How well do first-principles methods describe CeAuSn (P63mc)?

Lattice constant a
- calculated, PBE: 4.8 Å
- calculated, PBEsol: 4.734 Å
- expt.: 4.727 Å (diffraction)

Lattice constant c
- calculated, PBE: 7.642 Å
- calculated, PBEsol: 7.402 Å
- expt.: 7.716 Å (diffraction)

Volume
- calculated, PET-OMat-S (machine-learned potential): 25.6 Å³/atom
- calculated, SevenNet-l3i5 (machine-learned potential): 25.43 Å³/atom
- calculated, PBEsol: 23.94 Å³/atom
- calculated, r²SCAN: 25.42 Å³/atom
- expt.: 24.89 Å³/atom (diffraction)